DFT results

Formula & Space group & Case & Method & Result & experiment \\
\hline
trigonal Cl$_{6}$Mg$_{2}$Pb & P$\bar{3}$1m, No. 162 & -1.5% (0001) biaxial strain & PBEsol & calculated band gap 4.11 eV & - \\
monoclinic KLiO$_{4}$Zn$_{3}$ & Cm, No. 8 & - & PBEsol & volume 12.3 Å³ per atom & - \\
SnBi4S7 & Cm & -1.5% uniaxial strain along [100] & PBEsol & energy relative to the unstrained cell 0.473 meV/atom; uniaxial stress, positive in tension -0.402 GPa & - \\
tetragonal K$_{2}$O$_{4}$U & I4/mmm, No. 139 & - & sX-LDA & calculated smallest direct gap 3.752 eV & - \\
tetragonal CoTe & I4/m, No. 87 & - & r²SCAN+SOC & volume 19.2 Å³ per atom & - \\
monoclinic AgAuGa$_{2}$O$_{4}$ & C2, No. 5 & - & r²SCAN+rVV10 & calculated smallest direct gap 1.580 eV & - \\
tetragonal Cu$_{5}$Li$_{4}$ & I4/mmm, No. 139 & - & r²SCAN & formation energy 0.02 eV per atom & - \\
AgGaSe2 & P-4m2 & - & PET-OMat-S (machine-learned potential) & volume 25.8 Å³ per atom & AgGaSe2 (I-42d): volume 24.26 Å³/atom (diffraction) \\
MgCd2ZnO4 & Pmm2 & - & r²SCAN+D3(BJ) & calculated smallest direct gap 0.967 eV & - \\
orthorhombic AsCoS & Pmn2$_{1}$, No. 31 & - & HSE06 & calculated smallest direct gap 1.749 eV & - \\
monoclinic HfTaTe$_{6}$Zr & Cm, No. 8 & - & optB88-vdW & density of states within about 0.2 eV of the Fermi level 0.474 states/eV per atom & - \\
trigonal Co$_{2}$Pt & P$\bar{3}$m1, No. 164 & - & PBEsol & longitudinal speed of sound in a polycrystal 5.394 km/s; transverse speed of sound in a polycrystal 2.921 km/s; elastic Debye temperature 420.6 K & - \\